Calculations on pseudowollastonite-type strontium metasilicate (ε_[010] = +1.2%, uniaxial) with HSE yield a calculated band gap of 6.39 eV.

With HSE, we obtain for TiCrP (P-62m) (+1.6% biaxial strain in the (0001) plane) a calculated band gap of 0.00 eV.

Calculations on the Co-Cu compound Co2Cu3 (R-3m, no. 166) with HSE yield a calculated band gap of 0.00 eV.

Calculations on C16H6S6 (C2/c) (at 2 GPa) with rVV10 yield a calculated band gap of 1.17 eV.

With GW (G0W0 from HSE06), we obtain for chalcopyrite cadmium germanium arsenide (I-42d, no. 122) (under 2 GPa) a calculated band gap of 0.83 eV. Experiment gives CdGeAs2 (I-42d) at ambient pressure a band gap of 0.53 eV.

With HISS, we obtain for SnAg2GeSi2P6 (P1, no. 1) (P1 site ordering, fraction of unlike pairs = 57%) a calculated band gap of 0.70 eV.

With HSE, we obtain for AlGa5P2Sb4 (C2, no. 5) (-2.4% biaxial strain in (001), no Poisson relaxation) a calculated band gap of 1.35 eV.

Calculations on SnGe4Te5 (Cm, no. 8) (ε_[100] = +2%, uniaxial) with mBJ yield a calculated band gap of 0.44 eV.

With HSE, we obtain for the magnesium titanium oxide Mg6TiO8 (Fm-3m, no. 225) (ε_[001] = -1%, uniaxial) a calculated band gap of 5.54 eV.

Calculations on the vanadium nickel silicide VNi2Si (P21/m, no. 11) (under 20 GPa) with r²SCAN yield a calculated band gap of 0.00 eV.

With DD-PBE0, we obtain for pyrite-type SiN2 ((001) plane strained biaxially by +2.4%) a calculated band gap of 6.61 eV.

With r2SCAN0, we obtain for MgIn2HfO6 (R-3) a calculated band gap of 5.45 eV.

With GGA-PBEsol, we obtain for Au3CuInBi (P3m1) (on the lattice of Ni3CuInBi) a calculated band gap of 0.00 eV.

Calculations on Ni6Sc4SiGe (P-3m1, no. 164) with GGA-PBEsol yield a calculated band gap of 0.00 eV.

Calculations on MgHF (Pmn21, no. 31) with evGW0@PBEsol yield a calculated band gap of 8.06 eV.

With HSE, we obtain for the strontium lead oxide SrPbO2 (P-3m1, no. 164) a calculated band gap of 1.62 eV.

With r²SCAN, we obtain for Ti4GeN2 (Cmcm, no. 63) (ε_[100] = -1.5%, uniaxial) a calculated band gap of 0.00 eV.

Calculations on C38-type manganese aluminum germanide ((001) plane strained biaxially by -2.25%) with HSE yield a calculated band gap of 0.00 eV. In experiments on unstrained MnAlGe (P4/nmm), the band gap is 0 eV (metallic, no gap).

With HSE, we obtain for In4AlP3Bi2 (I-4m2, no. 119) a calculated band gap of 0.00 eV.

Calculations on magnesium metasilicate (P21/c, no. 14) (+3% biaxial strain in (100), no Poisson relaxation) with r²SCAN yield a calculated band gap of 5.46 eV. Measurements on unstrained MgSiO3 (enstatite, Pbca) find a band gap of 8.8 eV (300 K, normal-incidence specular reflectance).

With HISS, we obtain for Ti6PtIn (Pm-3) (at 1.5 GPa) a calculated band gap of 0.00 eV.

With LDA, we obtain for MgYPd (P-62m) a calculated band gap of 0.00 eV.

Calculations on the bismuth indium selenide BiInSe3 (R3m, no. 160) with HISS+SOC yield a calculated band gap of 0.85 eV. When BiInSe3 (alloy, R-3m) is measured, the band gap is 0.85 eV (film, optical).

With BEEF-vdW, we obtain for In2Sb2B3N7 (Imm2, no. 44) (using the In2Al2B3N7 cell parameters) a calculated band gap of 0.00 eV.